Mn2B2C10O11Br2 (C2/c): calculated and measured properties

### Volume
| source | value | notes |
|---|---|---|
| expt. | 16.70 Å³/atom | 173 K, diffraction |
| r2SCAN+rVV10 | 15.66 Å³/atom | calculated |